{"formula": "MoNi9As2", "sg": "P4/mmm", "xc": "MACE-MPA-0 (machine-learned potential)", "ΔH_f [eV/atom]": -0.1}
{"formula": "orthorhombic CaHfSe₃", "sg": "Amm2, no. 38", "xc": "GGA-PBEsol", "ΔH_f [eV/atom]": -1.3}
{"formula": "tetragonal Cd₂Ta₃", "sg": "I4/mmm, no. 139", "xc": "TM", "ΔH_f [eV/atom]": 0.2}
{"formula": "tetragonal Co₂GeSiSr", "sg": "I4mm, no. 107", "xc": "r2SCAN meta-GGA", "ΔH_f [eV/atom]": -0.4}
{"formula": "rhombohedral C₃Pb₂Ta₅", "sg": "R3̄m, no. 166", "xc": "r2SCAN meta-GGA", "ΔH_f [eV/atom]": -0.3}
{"formula": "cubic CoMn₂Si", "sg": "F4̄3m, no. 216", "xc": "GGA-PBEsol", "ΔH_f [eV/atom]": -0.4}
{"formula": "D022 Pt₃V", "sg": "I4/mmm, no. 139", "measured": "formation enthalpy = -110 kJ/mol (direct synthesis calorimetry at 1473 K)", "xc": "HSE06 hybrid DFT", "ΔH_f [eV/atom]": -0.6}
{"formula": "In5As2P2Sb", "sg": "P1", "case": "P1 order with 44% unlike pairs", "xc": "HSE06 hybrid DFT", "ΔH_f [eV/atom]": -0.3}